Ag2Al3 (P-3m1) (-3% uniaxial strain along [0001]) was studied in r²SCAN, where its average volume per atom equals 17.3 Å³ per atom.

Experiment gives unstrained La2Ti2O7 (P21) a volume of 12.65 Å³/atom (diffraction). Within GGA-PBE, pyrochlore lanthanum dititanate (No. 227) (+1% biaxial strain in the (001) plane) is found to have an average volume per atom of 13.2 Å³ per atom.

Al2PAs (No. 156) was studied in HSE06@PBE, where its theoretical band gap equals 2.39 eV.

Within GFN1-xTB (tight binding), Mo4SSe7 (No. 6) (+3% biaxial strain in the (001) plane, other dimensions held) (remark: doubtful: it relaxed to a cell whose proportions differ from the given one's by over 8%) is found to have an electron effective mass m* of 0.92 m₀.

When CuZn (zhanghengite, Pm-3m) is measured, the density is 8.32 g/cm³ (calculated from X-ray cell). CuZn (No. 51) was studied in GGA-PBE, where its volumetric mass density equals 8.213 g/cm3, its average nearest-neighbor distance ⟨d_NN⟩ equals 2.566 angstrom, its unit cell dimension a equals 4.250 angstrom, its cell parameter along the b axis equals 2.844 angstrom, its unit-cell parameter c equals 4.314 angstrom and its ⟨d⟩ from the Cu site to its 12 NNs equals 2.657 angstrom.

Sn4S3Se5 (Cm) (Cm order with 33% unlike pairs) was studied in PBE+D3(BJ), where its energy relative to the Cm ordering with 46% unlike pairs equals 1.911 meV per atom.

Within GGA-PBE, FeGa3 (P42/mnm) (-1% biaxial strain in the (001) plane) is found to have a m_h* (harmonic average over directions) of 2.088 m₀, a strain energy per atom of 1.970 meV per atom and a ⟨σ_∥⟩ (tension positive) of -1.931 GPa.

In experiments on V2GeO4F2 (Pnma), the volume is 11.33 Å³/atom (diffraction). V2GeO4F2 (No. 62) was studied in GGA-PBEsol, where its average volume per atom equals 11.2 Å³ per atom.

Within GGA-PBE, ZnCoO2 (No. 156) (remark: not the ground state) is found to have a net spin moment of 0.75 μ_B/atom.

Within PBE+D3(BJ), ZnSn3O4 (No. 25) (+3% biaxial strain in the (001) plane) (remark: doubtful) is found to have a lattice strain perpendicular to the (001) planes of -2.177 %.

Ti2MoZrSi4 (No. 25) was studied in r2SCAN+rVV10, where its near-Fermi-level density of states (DOS, window half-width ≈ 0.2 eV) equals 0.517 states/eV per atom.

Within GGA-PBE, TaBiPb2O6 (No. 25) is found to have a m_h* (harmonic average over directions) of 1.313 m₀.

Pb3GeSn2 (No. 44) (+1.5% biaxial strain in the (010) plane) was studied in MACE-MPA-0 (machine-learned potential), where its average volume per atom equals 37.1 Å³ per atom.

Bi2MnS4 (No. 166) was studied in LAK (remark: doubtful), where its m_h* (harmonic average over directions) equals 0.504 m₀.

Within SevenNet-0+D3(BJ) (machine-learned potential), Mo3WS8 (No. 25) (+2% biaxial strain in the (010) plane) is found to have an average volume per atom of 17.7 Å³ per atom.

Within SCAN, Li2ZnSnS4 (Pmn21) (remark: doubtful: it includes the strain energy of another functional's geometry) is found to have an energy difference ΔE with respect to the I-4 phase of 5.31 meV per atom.

B2PAs (No. 115) was studied in DFT-LDA, where its K_0 equals 154 GPa.

MgGeO2 (No. 99) was studied in rev-vdW-DF2 (remark: doubtful), where its m_h* (harmonic average over directions) equals 1.857 m₀.

α-LiFeO2-type lithium indium oxide (+3% biaxial strain in the (001) plane, other dimensions held) was studied in HSE06@PBE, where its theoretical minimum direct band gap equals 3.722 eV.

GeSi2N4 (P21/m) (-1.6% biaxial strain in the (001) plane) was studied in HSE06@PBE, where its theoretical band gap equals 5.16 eV.

Within rev-vdW-DF2, SnCdS2 (No. 99) is found to have an average volume per atom of 24.4 Å³ per atom.

Sn2GaCuO6 (No. 25) was studied in GGA-PBEsol, where its net spin moment equals 0.02 μ_B/atom.

In experiments on unstrained TiO2 (P42/mnm), the highest zone-centre phonon is 828 cm⁻¹ (300 K, polarised Raman). rutile titanium dioxide (No. 136) (+4.5% uniaxial strain along [110], other dimensions held) was studied in GGA-PBEsol (remark: without LO-TO splitting), where its top zone-centre optical mode equals 756 cm^-1.

Within r²SCAN, SnSi2O6 (No. 5) (on the lattice of TiSi2O6) is found to have a theoretical band gap of 3.93 eV.